1. TaW3S2Se6 (#25): HSE12 density of states within about 0.4 eV of the Fermi level 0.223 states/eV per atom
2. ZrPtCuAl(1 1 0) surface (#216), 8.9 Å thick: GGA-PBEsol work function 4.0 eV
3. K2TeI4 (#139), substitutional Br on the I site, site fraction 1/16: LDA calculated widest gap near the Fermi level 1.330 eV, calculated gap between filled and empty levels 1.330 eV
4. InAl5 (#123), neutral In on the Al site (site 2 of 3), In-rich environment, 54 atoms per supercell: GGA-PBEsol formation energy 0.7 eV
5. Cu2Si (P-62m): HSE (remark: doubtful: it includes the strain energy of another functional's geometry) formation energy 0.0 eV/atom
6. Y3ScO6 (R-3), Ti substituting for Y, 1 in 12: r²SCAN net spin moment of the cell 1 μB, largest spin moment on one atom 0.731 μB
7. Ga4NAs2Sb (#82), substitutional Se on the Sb site, site fraction 1/4: r²SCAN calculated gap between filled and empty levels 0.000 eV
8. Sr2HFCl2 (#115), neutral Sr vacancy, supercell of 24 atoms: TASK net spin moment of the cell 2 μB
9. FePtCu (Imm2), (100) surface, 4.0 Å film: PET-OMat-S (machine-learned potential) surface energy 2.0 J/m2
10. Ag7Al(1 0 0) surface (#139), 10.1 Å thick: HSEsol (remark: doubtful) density of states within about 0.2 eV of the Fermi level 0.301 states/eV per atom
11. CsInBr3 (#148), substitutional Ge on the In site (site 1 of 2), site fraction 1/6: r²SCAN substitution energy 1.5 eV
12. Zr3TaSe8, nanosheet: r²SCAN lattice constant a 3.724 Å, lattice constant b 12.93 Å, height between the outermost atoms 3.211 Å
13. alpha-PbO2-type SnO2 (Pbcn), Au substituting for Sn, 12.5% Au: mBJ calculated widest gap near the Fermi level 1.032 eV, calculated gap between filled and empty levels 1.032 eV; vs observed: SnO2 (Pbcn): band gap 3.74 eV (film, optical transmission)
14. BaMnCO3F2 (#176), substitutional N on the O site, site fraction 1/18: GGA-PBEsol net spin moment of the cell 29 μB, largest spin moment on one atom 4.206 μB
15. Ta2NbW2Mo4 (#12): PET-OMat-S (machine-learned potential) shear modulus (Hill average) 93.63 GPa, Young's modulus (Hill average) 248.6 GPa, Poisson's ratio (Hill average) 0.327, longitudinal speed of sound in a polycrystal 5.218 km/s, transverse speed of sound in a polycrystal 2.643 km/s, elastic Debye temperature 345.7 K
16. PbSn2Se2Te(11-20) surface (#156), 6.5 Å thick: HSE calculated band gap 0.9 eV
17. TiZn6 (R-3m), (0001) surface, 13.8 Å film: LDA work function 3.0 eV
18. BaAg2GeSe3S (#8): GGA-PBEsol volume 25 Å³/atom
19. phi-AgIn2 (I4/mcm), Ir substituting for Ag, 1 in 8: vdW-DF2 (remark: doubtful: it includes the strain energy of another functional's geometry) substitution energy 0.0 eV
20. CoNi3B4 (#6): GGA-PBEsol bulk modulus 293 GPa
21. CsCu3S2 (#164), substitutional Se on the S site, site fraction 1/12: AM05 (remark: doubtful: it includes the strain energy of another functional's geometry) substitution energy 0.3 eV
22. ScV2Ga4(1 0 1) surface (#139), 4.0 Å thick: r²SCAN density of states within about 0.2 eV of the Fermi level 0.868 states/eV per atom
23. BaMg2N2O8 (#147): HSE calculated band gap 6.6 eV
24. AgCuF6(10-10) surface (#148), 6.1 Å thick: r²SCAN mean distance to the nearest neighbour 1.858 Å, distance between the film's outermost nuclei 6.718 Å, shortest distance between two atoms 1.726 Å
25. Mo5Sn (#65): GGA-PBEsol formation energy 0.1 eV/atom
26. Ni4Ga3Ge (#146), neutral interstitial N, 32-atom cell, chemical potentials of the pure elements: r2SCAN-L (remark: doubtful: it includes the strain energy of another functional's geometry) formation energy 2.9 eV
27. W2Mo7Pt3 (#6): optB88-vdW density of states within about 0.4 eV of the Fermi level 0.826 states/eV per atom
28. D024 TiPt3, substitutional Pd on the Pt site (site 1 of 2), site fraction 1/24: PET-OMAD-S (machine-learned potential) substitution energy 0.2 eV
29. CdZnSeTe (#6), substitutional Bi on the Te site (next to 1 Cd and 3 Zn), site fraction 1/8: r²SCAN substitution energy 2.3 eV
30. KNaNbOF5 (#129): HLE16 calculated smallest direct gap 4.410 eV
31. Ir2RhAl3 (#123), neutral Ir vacancy, supercell of 24 atoms: r²SCAN mean outward shift of the defect site's first shell of neighbours -0.084 Å, largest shift of a host atom 0.089 Å
32. Mn3Si (Fm-3m): PBEsol+DMFT largest lasting moment of a d shell in the paramagnet 2.241 μB, largest instantaneous moment of a d shell 2.709 μB